Computed values

Formula, Space group, Case, Theory, Remark, Result, experimental value
orthorhombic MnVP2, "Pmn2_1, no. 31", -, DFT-PBE, -, electronic density of states near the Fermi level (within about 0.2 eV) 0.732 states/eV per atom, -
KSnAs, -, "(10-10) film, about 7 Å thick, with Sb for the outermost As", DFT (r2SCAN), -, calculated smallest valence-to-conduction band gap at the same k-point 0.640 eV, -
beta-GaSe, P63/mmc, "sheet, 2 layers", HSE06@PBE, -, ionisation energy 5.90 eV, GaSe (P-6m2): ionisation energy = 5.4 eV (ultraviolet photoemission in ultrahigh vacuum)
B1 potassium fluoride, -, "(110)-oriented surface, 5.6 Å thick film", DFT-PBEsol, -, surface energy σ 0.45 J/m2, -
rhombohedral ordered In0.5Ga0.5P0.5Sb0.5, "R3m, no. 160", "(11-20)-oriented surface, 6.3 Å thick film", DFT-PBEsol, -, electron affinity (EA) 4.82 eV, -
Ba2ZrTiO6, Fm-3m, "neutral Ba vacancy, 40-atom cell", DFT-PBE, "doubtful: the moment doesn't fit the electron count, so bands are partly filled on this k-mesh", calculated widest gap in the density of states around EF 2.481 eV; calculated E_gap (HOMO-LUMO) 0.000 eV, "undoped Ba2ZrTiO6 (alloy, Pm-3m): band gap = 3.3 eV (diffuse reflectance)"
hexagonal ordered Sn0.5Ge0.5, "P6_3mc, no. 186", "(10-10)-oriented surface, H-passivated thin film, t = 7.4 Å", DFT (LDA), -, calculated bandgap 0.76 eV, -
LiZnNbO4, P4122, -, MACE-MPA-0+D3(BJ) (machine-learned potential), -, E_form -2.36 eV per atom, -
orthorhombic BaSO3 (barium sulphite), "Pnma, no. 62", -, optB88-vdW, doubtful: it includes the strain energy of another functional's geometry, E_form -2.43 eV per atom, "BaSO3 (monoclinic, P21/m): formation enthalpy = -1182.6 kJ/mol (298.15 K)"
monoclinic In3Al3AsPSb4, "Cm, no. 8", -, DFT-PBE, -, mixing energy relative to In3Al3As2Sb4 and In3Al3P2Sb4 in the Cm structure 0.226 meV atom⁻¹, -
In3Ga2P2As3, R3m, "(11-20) surface, 4.1 Å film", DFT-PBEsol, -, ionisation energy 5.29 eV, -
Au (gold), -, "(111)-oriented slab, about 12 Å thick, with nickel in place of the outermost gold", DFT-PBE, -, vacuum work function 4.76 eV, -
tetragonal InGa2Sb3, "I-4m2, no. 119", "(100)-oriented surface, 6.6 Å thick film", hybrid DFT (HSE06), -, electron affinity (EA) 4.32 eV, -
trigonal SnSSe, "P3m1, no. 156", "neutral vacancy on the S sublattice (VS) (site 4 of 4), supercell of 36 atoms", PBE+D3(BJ), -, average outward displacement of the defect's nearest neighbors 0.052 angstrom; max. displacement of host atoms 0.634 angstrom, -
orthorhombic NbWS4, "Pmmn, no. 59", "neutral vacancy on the Nb sublattice (VNb), relative to the pure elements, supercell of 24 atoms", PBE+D3(BJ), -, energy of formation 6.48 eV, -
trigonal Ge3Si2C, "P3m1, no. 156", "neutral vacancy on the C sublattice (VC), relative to the pure elements, supercell of 24 atoms", MACE-MPA-0 (machine-learned potential), -, energy of formation -1.52 eV, -
Mg2CdZn3O6, Cm, -, PBE+D3, -, volume per atom 12.8 Å³/atom, -
trigonal NbSSe, "P3m1, no. 156", "2D form, 4-layer slab", DFT (LDA), -, electronic density of states near the Fermi level (within about 0.2 eV) 0.594 states/eV per atom, -
M'-yttrium orthotantalate, -, -, SevenNet-0 (machine-learned potential), -, volume per atom 12.7 Å³/atom, volume = 12.25 Å³/atom (diffraction)
monoclinic ordered ZrS0.5SeTe0.5, "Pm, no. 6", "2D form, 2-layer slab", vdW-DF-C09, doubtful, vacuum work function 5.05 eV, -
tetragonal LaNi2P2, "I4/mmm, no. 139", -, r2SCAN+rVV10, doubtful: it includes the strain energy of another functional's geometry, E_form -1.07 eV per atom, -
trigonal TaMoS3Se, "P3m1, no. 156", "neutral vacancy on the S sublattice (VS) (site 3 of 3), relative to the pure elements, supercell of 24 atoms", DFT (LDA), doubtful: it includes the strain energy of another functional's geometry, energy of formation 3.11 eV, -
monoclinic As2S3 (diarsenic trisulfide), "C2/m, no. 12", "Si-for-As substitution (SiAs) (6-fold site), 1 of 12 replaced", PET-OMat-S+D3(BJ) (machine-learned potential), -, substitution energy -1.02 eV, -
monoclinic CoNiSi2, "P2_1, no. 4", -, DFT-PBE, doubtful: it includes the strain energy of another functional's geometry, E_form -0.52 eV per atom, -
ZrHfO4, I-4m2, "(100) surface, 4.0 Å film", DFT-PBE, -, ionisation energy 7.34 eV, -
tetragonal CuAlTe2 (copper aluminium ditelluride), "I-42d, no. 122", "(110)-oriented surface, 10.8 Å thick film", hybrid DFT (HSE06), -, calculated smallest valence-to-conduction band gap at the same k-point 2.067 eV, bulk CuAlTe2 (I-42d): band gap = 2.06 eV
tetragonal ordered K0.4Na0.6Br, I4/mmm, "Rb replacing K, 1/10 substitution", PBE0+D3(BJ)-ATM, -, calculated widest gap in the density of states around EF 5.960 eV; calculated E_gap (HOMO-LUMO) 5.960 eV, -
orthorhombic Fe4Pt5Ni7, "Cmm2, no. 35", "Ir-for-Pt substitution (IrPt) (site 4 of 4), x_Ir = 20%", AM05, doubtful, total magnetization of the cell 18.51 μ_B, -
trigonal ordered Hg0.25Mg0.75S0.5Se0.5, "P3m1, no. 156", -, DFT-PBEsol, -, volume per atom 25.0 Å³/atom, -
Ta2Co, I4/mcm, -, EAM (force field), -, volume per atom 15.7 Å³/atom, volume = 15.49 Å³/atom (diffraction)
chalcopyrite silver indium ditelluride, -, "(110)-oriented surface, 7.0 Å thick film", DFT-PBE, -, ionisation energy 5.24 eV, -
triclinic B4N2AsP, "P1, no. 1", -, DFT (r2SCAN), -, electronic density of states near the Fermi level (within about 0.4 eV) 0.112 states/eV per atom, -